r2SCAN+D3(BJ)-ATM run on Se (space group P3_121) (remark: doubtful: it relaxed to a cell whose proportions differ from the given one's by over 8%) finished: compression modulus = 18 GPa [measured: bulk modulus = 7.9 GPa (298 K, isothermal, crystalline)]
PET-OMAD-S (machine-learned potential) run on magnesium copper bismuth antimonide Mg4CuBi2Sb3 (space group Pm) finished: compression modulus = 32 GPa
MACE-MPA-0 (machine-learned potential) run on W3Ag intermetallic (space group P2/m) finished: compression modulus = 229 GPa
MACE-MPA-0 (machine-learned potential) run on cubic BaTiO3 (space group Pm-3m), started as Pm-3m finished: compression modulus = 172 GPa [measured: bulk modulus = 200 GPa (cubic perovskite)]
GGA-PBE run on Al4PAs2Sb (space group Pmm2) finished: compression modulus = 65 GPa
GGA-PBEsol run on In5GaN6 (space group P31m) finished: compression modulus = 143 GPa
PET-OMat-S (machine-learned potential) run on Pd3Fe intermetallic (space group Pm-3m), on the lattice of Ni3Fe finished: compression modulus = 667 GPa [measured: Pd3Fe (atomically ordered cubic (Cu3Au type), Pm-3m): bulk modulus = 183 GPa (high-pressure powder neutron diffraction)]
GGA-PBEsol run on tungsten ruthenium nitride WRuN2 (space group P3m1) finished: compression modulus = 293 GPa
MACE-MPA-0 (machine-learned potential) run on BaTaO3 (space group Pm-3m) finished: compression modulus = 162 GPa
rVV10 run on ordered Sn0.5Ge0.5Se (space group Pmc2_1) finished: compression modulus = 29 GPa
GGA-PBEsol run on magnesium titanium oxide MgTiO3 (space group Pm-3m) finished: compression modulus = 193 GPa [measured: MgTiO3 (R-3): bulk modulus = 161 GPa (single crystal, high-pressure single-crystal X-ray diffraction)]
SevenNet-l3i5 (machine-learned potential) run on scandium aluminum nitride Sc6AlN7 (space group C2/m) finished: compression modulus = 204 GPa
MACE-MPA-0 (machine-learned potential) run on hafnium titanium tantalum nitride HfTiTaN3 (space group P-3m1), P-3m1 order with 33% unlike pairs finished: compression modulus = 279 GPa
PET-OMat-S+D3(BJ) (machine-learned potential) run on ordered MgS0.5Te0.5 (space group P3m1) finished: compression modulus = 45 GPa
MACE-MPA-0 (machine-learned potential) run on cadmium mercury selenide CdHg2Se3 (space group C222) finished: compression modulus = 39 GPa
EAM (force field) run on Al3Fe intermetallic (space group Pm-3m) finished: compression modulus = 116 GPa